Calculated properties

Zr$_3$NbN$_4$ in P4/mmm by r2SCAN => density 7.475 g cm⁻³, ⟨d$_{NN}$⟩ 2.245 Å, lattice parameter along the a axis 3.211 Å, lattice constant c 9.105 Å, avg. NN distance at the Zr site (6 neighbors) 2.273 Å
RhAl$_3$ in Pm-3m by PBE => volume per atom 14.5 Å^3/atom
HfRuPdSi$_2$ in I-4m2, keeping the HfRuNiSi$_2$ lattice by PBE => density of electronic states g(E) within roughly 0.2 eV on either side of the Fermi level 0.363 states/eV per atom
rock salt HfC by PBEsol => density of electronic states g(E) within roughly 0.2 eV on either side of the Fermi level 0.145 states/eV per atom, Hill-averaged shear modulus G$_H$ 192.0 GPa, E$_{VRH}$ 458.4 GPa, elastic constant C$_{11}$ 542.0 GPa, elastic constant C$_{12}$ 102.8 GPa, elastic constant C$_{44}$ 175.6 GPa; vs observed: shear modulus = 195 GPa (B1 NaCl, 298 K), Young's modulus = 424 GPa (rock salt), C11 = 500 GPa, C12 = 114 GPa (B1 NaCl, 298 K), C44 = 180 GPa (B1 NaCl, 298 K)
B2 CsCl by PBEsol => lattice parameter along the a axis 4.071 Å, density 4.143 g cm⁻³, ⟨d$_{NN}$⟩ 3.526 Å; vs observed: a = 4.11 Å (CsCl type, 298 K), density = 3.99 g/cm³ (CsCl type, 293 K, X-ray density)
AlB2-type ZrB$_2$, biaxially strained by +1% in the (10-10) plane by PBE => computed band gap E$_g$ 0.00 eV
BAl$_2$PAs$_2$ in P3m1 by PET-OMat-S (machine-learned potential) => Hill-averaged shear modulus G$_H$ 50.64 GPa, E$_{VRH}$ 126.5 GPa, elastic constant C$_{11}$ 148.0 GPa, elastic constant C$_{12}$ 45.60 GPa, elastic constant C$_{13}$ 44.93 GPa, elastic constant C$_{33}$ 192.0 GPa
Ta in Im-3m, +3% biaxial strain in the (001) plane, other dimensions held by r2SCAN => density of electronic states g(E) within roughly 0.2 eV on either side of the Fermi level 1.340 states/eV per atom, average electron speed at the Fermi level 5.713 10⁵ m/s, directionally averaged bare plasma frequency 8.218 eV, Drude ħω_p (ab-plane component) 8.088 eV, bare c-axis plasma frequency ω$_p$,c 8.471 eV, orientationally averaged ρλ figure of merit 4.653 10⁻¹⁶ Ω m²; vs observed: unstrained Ta (Im-3m): plasma energy = 6.2 eV, plasma energy = 7.2 eV (295 K, Drude fit)